Compound	Symmetry	Case	Method	Remark	ΔHf [eV per atom]	lab value
Ga3Al2PSb2As2	Cm, #8	-	PET-OMat-S (machine-learned potential)	-	-0.28	-
TiPtSi2	Pmn2_1, #31	-	PBE	doubtful: it includes the strain energy of another functional's geometry	-0.56	-
Mo3CrN4	P-6m2	-	PBE	doubtful	-0.39	-
Ba2Pd4BiAs3	I4mm	-	PBEsol	-	-0.67	-
TiSnO4	I41/a	-	SevenNet-l3i5 (machine-learned potential)	-	-2.20	-
ZnGeBr6	R3, #146	-	LDA	doubtful: it includes the strain energy of another functional's geometry	-0.88	-
K4HfCS6	Imm2, #44	-	PBEsol	-	-0.96	-
Sr2ZrTiO6	P4/mmm, #123	-	optB88-vdW	doubtful: it includes the strain energy of another functional's geometry	-3.61	-
Mg2CdZnO4	R3m, #160	-	vdW-DF	-	-2.16	-
L10 NiCu	P4/mmm, #123	-	LDA	doubtful: it includes the strain energy of another functional's geometry	0.09	-
VCrO2Cl2	Pmm2, #25	-	rev-vdW-DF2	-	-1.84	-
BiSbSTe2	-	sheet	LDA	doubtful: it includes the strain energy of another functional's geometry	-0.19	-
Cd2Mg3Zn5Te10	Pm, #6	-	PBE+D3	doubtful: it includes the strain energy of another functional's geometry	-0.53	-
GeSi2N4	P21/m	-	PET-MAD-S 1.6+D3(BJ) (machine-learned potential)	-	-0.99	-
ordered Mg0.6Zn0.4O	Immm, #71	-	SevenNet-0+D3(BJ) (machine-learned potential)	-	-2.28	-
ordered Sn0.5Si0.5C	Cm, #8	-	PBEsol	-	0.27	-
GeC7	P-43m	-	AM05	-	0.73	-
HfZr2N3	P-3m1	-	PET-MAD-S 1.6 (machine-learned potential)	-	-1.96	-
GaAlInB5N8	Pm, #6	-	PET-OMAD-S (machine-learned potential)	-	-0.63	-
Bi4S5Te	C2/m	-	PBE+D3(BJ)	-	-0.39	-
ordered GaSb0.8As0.2	I-4, #82	-	rSCAN	doubtful: it includes the strain energy of another functional's geometry	-0.28	-
FeB-type TiSi	Pnma, #62	-	PBE	-	-0.77	formation enthalpy = -39.2 kcal/mol (298 K)
La2Ti2O7 pyrochlore	-	-	PBE	doubtful: it includes the strain energy of another functional's geometry	-3.26	-
Y2CoAgBi2	R3m, #160	-	PBE	doubtful: it includes the strain energy of another functional's geometry	-0.43	-
CaAg	Cmcm, #63	-	PBE	-	-0.34	formation enthalpy = -56 kJ/mol (by solution calorimetry)
Lu2S3	R-3c	-	PBEsol	-	-2.05	-
CsCoCl3	P63/mmc	-	MACE-MPA-0 (machine-learned potential)	-	-1.31	-
TiP-type ZrAs	-	-	PBEsol	-	-1.22	-
CsKPdF6	F-43m	-	PBEsol	-	-2.12	-
3R-TaS2	R3m	-	MACE-MPA-0 (machine-learned potential)	doubtful: it includes the strain energy of another functional's geometry	-1.04	TaS2 (phase not stated): formation enthalpy = -1.223 eV/atom (298.15 K)
ZnHfO3	R3c, #161	-	PBE	-	-2.78	-
SrPb2BaHF7	Amm2, #38	-	LAK	doubtful: it includes the strain energy of another functional's geometry	-3.10	-